Calculated properties

Q: What does SevenNet-0+D3(BJ) (machine-learned potential) give for CO2 (space group P42/mnm) (remark: without LO-TO splitting)?
A: The highest phonon wavenumber at q = 0 (without LO–TO splitting) is 2311 cm^-1.
When CO2 (alpha-CO2 (cubic), Pa-3) is measured, the highest zone-centre phonon is 2344 cm⁻¹ (film, 65 K, infrared transmission spectroscopy).

Q: What does r2SCAN meta-GGA give for AlInSe6W (space group P-31c)?
A: The volume per atom is 23 Å³/atom.

Task: estimate the r2SCAN+rVV10 result for NbV5W4 (space group P4/mmm) (remark: doubtful).
Answer: density of states N(E) averaged over approximately E_F ± 0.2 eV 0.974 states/eV per atom

Task: estimate the r2SCAN meta-GGA result for CoMnNi8Pd2 (space group I4mm).
Answer: density of states N(E) averaged over approximately E_F ± 0.4 eV 0.948 states/eV per atom, electron spin polarization in an energy window around E_F -66.19 % and maximum site-projected spin moment 3.739 μB

Q: What does HSE06 hybrid DFT give for MgNa2Se4Sn (space group I-4)?
A: The formation energy per atom is -1.0 eV/atom.

Task: estimate the PET-OMAD-S (machine-learned potential) result for Ta2Nb4As3Sb3 (space group Cm).
Answer: volume per atom 19 Å³/atom

Q: What does r2SCAN meta-GGA give for AgAlSe2 (space group Ibam)?
A: The conduction-band effective mass is 0.23 m0.

Q: What does LDA+SOC give for ordered Zr0.75Ti0.25Sb (space group P3m1)?
A: The density of states N(E) averaged over approximately E_F ± 0.2 eV is 0.491 states/eV per atom.

Q: What does DFT-LDA give for AlCr4CuSe8 (space group F-43m) (+2% strain along [110], no Poisson relaxation)?
A: The net magnetization is 0.9 μB per atom.

Q: What does HSE06 hybrid DFT give for In2Ga3P4As (space group Cm)?
A: The volume per atom is 23 Å³/atom.

Task: estimate the r2SCAN+rVV10 result for S2Zr (space group P63mc).
Answer: volume per atom 23 Å³/atom

Task: estimate the HSE06 hybrid DFT result for Al2Ti (space group Cmmm) ((100)-plane biaxial strain: +2.25%).
Answer: density of states N(E) averaged over approximately E_F ± 0.2 eV 0.304 states/eV per atom, strain energy E_s 11.36 meV per atom and average in-plane normal stress (+ tensile, − compressive) 5.006 GPa

Task: estimate the DFT (PBEsol) result for P3W2 (space group C2/m).
Answer: density of states N(E) averaged over approximately E_F ± 0.2 eV 0.330 states/eV per atom

Q: What does DFT (PBEsol) give for Cs3NbO4 (space group Imm2) ((001)-plane biaxial strain: +0.75%)?
A: The conduction-band effective mass is 0.53 m0.

Task: estimate the r2SCAN meta-GGA result for AgPtCu2 (space group P2/c).
Answer: density of states N(E) averaged over approximately E_F ± 0.2 eV 0.351 states/eV per atom

Q: What does r2SCAN+rVV10 give for PoSe2 (space group R-3m)?
A: The cell parameter a is 4.053 Å, the c lattice constant is 37.32 Å, the crystallographic density D_x is 6.887 g cm⁻³, the avg. NN distance r_NN is 2.886 Å, the shortest center-to-vertex distance in the Se coordination polyhedron is 2.885 Å and the maximum first-shell Se–neighbour separation r_max is 2.886 Å.

Q: What does HSEsol give for InSc2Te (space group R-3m)?
A: The density of states N(E) averaged over approximately E_F ± 0.2 eV is 0.373 states/eV per atom, the ⟨v_F⟩ is 5.522 10⁵ m/s, the G_VRH is 31.66 GPa, the E_Hill is 82.52 GPa, the C11 is 104.8 GPa and the C12 is 35.01 GPa.

Task: estimate the DFT-LDA result for Br4CsInK2 (space group I4/mmm).
Answer: conduction-band effective mass 0.51 m0

Task: estimate the DFT (PBEsol) result for beta-Al2O5Ti.
Answer: harmonic average of the effective mass of holes over crystal directions 1.028 m0

Task: estimate the GLLB-SC result for BeS (space group P-3m1).
Answer: conduction-band effective mass 0.54 m0

Task: estimate the rVV10 result for TaNbO4 (space group R3m).
Answer: volume per atom 13 Å³/atom

Task: estimate the PET-MAD-S 1.6 (machine-learned potential) result for CdTa2Mo (space group P4/mmm).
Answer: C44 92.17 GPa, polycrystalline Poisson's ratio ν (Hill average) 0.319, aggregate compressional wave velocity V_P 4.133 km s⁻¹, polycrystalline transverse sound velocity 2.133 km s⁻¹ and Debye temperature (elastic) 271.8 K

Q: What does HSE06 hybrid DFT give for Ni2RhSc4Zn (space group R-3m)?
A: The calculated bandgap energy is 0.0 eV.

Task: estimate the HISS result for C16H24Cl2N2O4 (space group P-1).
Answer: calculated bandgap energy 3.0 eV

Q: What does rVV10 give for HLa2NaO3 (space group Immm) (remark: doubtful: it includes the strain energy of another functional's geometry)?
A: The formation energy per atom is -2.5 eV/atom.

Task: estimate the SevenNet-0 (machine-learned potential) result for Ti3Ni3GeSi2 (space group Imm2) (remark: without LO-TO splitting).
Answer: highest phonon wavenumber at q = 0 (without LO–TO splitting) 330 cm^-1

Task: estimate the SevenNet-l3i5 (machine-learned potential) result for Ag2LiSb2Yb (space group P-3m1) ((0001)-plane biaxial strain: -1.5%).
Answer: volume per atom 23 Å³/atom

Q: What does DFT (PBEsol) give for VFe2Ni3 (space group P4/mmm) (+2.4% biaxial strain in the (001) plane, other dimensions held)?
A: The avg. NN distance r_NN is 2.518 Å, the shortest center-to-vertex distance in the Ni coordination polyhedron is 2.510 Å and the maximum first-shell Ni–neighbour separation r_max is 2.567 Å.

Task: estimate the r2SCAN+D3(BJ) result for C10H7F2N3O (space group P-1) (1.5 GPa) (remark: doubtful).
Answer: conduction-band effective mass 8.86 m0

Q: What does SevenNet-l3i5 (machine-learned potential) give for ZrVS2 (space group Pmma)?
A: The volume per atom is 16 Å³/atom.

Q: What does r2SCAN+D3(BJ) give for Al2C6Cl10N2S4 (space group P-1) (1 GPa)?
A: The maximum first-shell N–neighbour separation r_max is 1.339 Å and the relative volume change is -6.218 %.

Task: estimate the r2SCAN meta-GGA result for AlHfNi (space group P-62m) (-3.6% strain along [1-100], no Poisson relaxation).
Answer: density of states N(E) averaged over approximately E_F ± 0.2 eV 0.376 states/eV per atom and tension-positive uniaxial stress -9.988 GPa